First-principles data

WMo3Se3Te5 (P3m1)
functional: rev-vdW-DF2
lattice parameter a: 3.448 angstrom
c lattice constant: 27.36 angstrom

TiS3 (P21/m)
functional: r2SCAN+rVV10
lattice parameter a: 4.996 angstrom
unit cell dimension b: 3.402 angstrom
c lattice constant: 8.817 angstrom
measured: a = 4.948, b = 3.379, c = 8.748 Å (single crystal, single-crystal X-ray diffraction, on the paper's own axes)

Ti4SnC2Se (P-6m2)
functional: r²SCAN
lattice parameter a: 3.215 angstrom
c lattice constant: 12.67 angstrom
D_calc: 6.047 g/cm3
nearest-neighbor distance averaged over all atoms: 2.311 angstrom
shortest interatomic distance: 2.147 angstrom

cristobalite-type GeO2 (P41212)
functional: r²SCAN
lattice parameter a: 4.991 angstrom
c lattice constant: 7.136 angstrom
measured: a = 4.99, c = 7.06 Å (α-cristobalite type)

beta-MoB2 (R-3m), point defect Pt(Mo), 1 in 8
functional: r²SCAN
lattice parameter a: 3.011 angstrom
c lattice constant: 21.14 angstrom
average distance from the impurity site to the 10 nearest atoms: 2.445 angstrom
per-atom volume change ΔV/V_0: 1.085 %

NbWTi2O8 (Pmmm), point defect In(Ti) (site 1 of 2), 1 in 6
functional: r²SCAN
lattice parameter a: 2.956 angstrom
unit cell dimension b: 6.654 angstrom
c lattice constant: 6.842 angstrom
average distance from the impurity site to the 6 nearest atoms: 2.149 angstrom
per-atom volume change ΔV/V_0: 1.900 %

2Ha-TaSe2, point defect Au(Ta), 1 in 8
functional: r2SCAN+D3(BJ)
lattice parameter a: 3.444 angstrom
c lattice constant: 13.06 angstrom
average distance from the impurity site to the 6 nearest atoms: 2.709 angstrom
per-atom volume change ΔV/V_0: 0.517 %

TiNb2TaC4 (P4/mmm), point defect W(Ti), 12.5% W
functional: r²SCAN
lattice parameter a: 4.440 angstrom
c lattice constant: 4.448 angstrom
average distance from the impurity site to the 6 nearest atoms: 2.228 angstrom
per-atom volume change ΔV/V_0: 0.048 %